Calculated properties

TaWMo2S8 (Imm2) (+3.6% biaxial strain in the (010) plane) was studied in GFN1-xTB (tight binding), where its theoretical band-gap energy equals 0.00 eV.
Within DFT-HSE06, Al1 B5 Sb6 (P6̄m2, hexagonal) is found to have a theoretical band-gap energy of 0.00 eV.
Within PBE0@PBE, orthorhombic tridymite (SiO₂) (C222₁, orthorhombic) is found to have a theoretical band-gap energy of 8.18 eV. In experiments on SiO2 (quartz, P3121), the band gap is 9.0 eV (approximate).
Al3 O6 Sc1 (P3̄m1, trigonal) (-1% isotropic strain within the (0001) plane) was studied in GW (G0W0@PBE), where its theoretical band-gap energy equals 6.66 eV.
Within PBE0@PBE, Cd1 S3 Zn2 (P6₃mc, hexagonal) is found to have a theoretical band-gap energy of 3.35 eV.
wurtzite BN (+0.8% isotropic strain within the (112̄0) plane) was studied in HSE06@PBE, where its theoretical band-gap energy equals 6.56 eV. In experiments on unstrained BN (phase not stated), the band gap is 6.4 eV (300 K, indirect).
In8P5As2Sb (R3m) was studied in DFT-PBEsol, where its theoretical band-gap energy equals 0.00 eV.
Within PBEsol+U, ilmenite-type ZnGeO₃ is found to have a theoretical band-gap energy of 2.60 eV.
ordered W₀.₅Mo₀.₅N (Imm2, orthorhombic) was studied in DFT-PBE, where its theoretical band-gap energy equals 0.00 eV.
ordered In₀.₅Ga₀.₅P (Cm, monoclinic) ([100] axis strained uniaxially by -0.75%) was studied in PBE0@PBE, where its theoretical band-gap energy equals 2.15 eV. As measured, unstrained In0.5Ga0.5P (phase not stated) has a band gap of 1.86 eV (lattice-matched to GaAs; varies with ordering).
Within DFT-PBEsol, B1 LiCl is found to have a theoretical band-gap energy of 6.25 eV. As measured, it has a band gap of 9.4 eV.
Ba1 Mn1 O3 (P6₃mc, hexagonal) (+1.5% biaxial strain parallel to (0001), zero out-of-plane strain) was studied in DFT-PBEsol (remark: doubtful: the gap is so narrow that the bands may be crossed or inverted), where its theoretical band-gap energy equals 0.06 eV.
Al2 Hf1 O6 Sr1 (P4/mmm, tetragonal) was studied in DFT-r2SCAN, where its theoretical band-gap energy equals 2.50 eV.
Within DFT-PBEsol, Ga9 Pt2 Y3 (Immm, orthorhombic) (+0.5% isotropic strain within the (100) plane) is found to have a theoretical band-gap energy of 0.00 eV.
Within MS2, As4 Be2 Sb1 Ta1 (Pmm2, orthorhombic) is found to have a theoretical band-gap energy of 0.00 eV.
Within GFN1-xTB (tight binding), Se2 Zr1 (Pca2₁, orthorhombic) is found to have a theoretical band-gap energy of 0.46 eV. In the lab, Se2 Zr1 (P-3m1) shows a band gap of 1.18 eV.
L11 PtCu (R3̄m, rhombohedral) was studied in MS2, where its theoretical band-gap energy equals 0.00 eV.
Within HSE06@PBE, O5 Sn1 W1 (I4mm, tetragonal) is found to have a theoretical band-gap energy of 3.87 eV.
Ge3Si3N8 (C2) (+1.5% biaxial strain in the (001) plane) was studied in r2SCAN+D3(BJ), where its theoretical band-gap energy equals 3.32 eV.
Li5 O5 Sb1 (C2/m, monoclinic) ([001] axis strained uniaxially by -1.5%) was studied in DFT-PBE, where its theoretical band-gap energy equals 2.41 eV.
In1 O2 Ta1 (R3̄m, rhombohedral) (at 15 GPa) was studied in DFT-PBEsol, where its theoretical band-gap energy equals 0.00 eV.
Nb1 O4 Y1 (Cmmm, orthorhombic) was studied in DFT-PBEsol, where its theoretical band-gap energy equals 2.31 eV. Experiment gives Nb1 O4 Y1 (monoclinic fergusonite, C2/c) a band gap of 4.55 eV (powder, UV-vis diffuse reflectance).
Within DFT-HSE06, SnSi4Ge5 (I-4m2) (-1.2% biaxial strain in the (001) plane) is found to have a theoretical band-gap energy of 0.87 eV.
Within DFT (LDA), a sheet of BiNbSe4 (-0.75% uniaxial strain in its plane, at right angles to a shortest lattice vector) is found to have a theoretical band-gap energy of 0.00 eV.